Simulation summary

PBEsol gives C2MoNb (Pmm2, #25) (under biaxial strain of +1% in the (001) plane) a calculated band gap of 0.00 eV.

PBEsol predicts that HfO2 (I4/m, #87) has an elastic constant C44 of 31.33 GPa, a Poisson's ratio (Hill average) of 0.316, a longitudinal speed of sound in a polycrystal of 4.539 km/s, a transverse speed of sound in a polycrystal of 2.354 km/s and an elastic Debye temperature of 325.2 K. As measured, HfO2 (P21/c) has a Debye temperature of 484 K (polycrystal, from elastic constants, from sonic-resonance elastic moduli). As measured, HfO2 (phase not stated) has a Poisson's ratio of 0.2.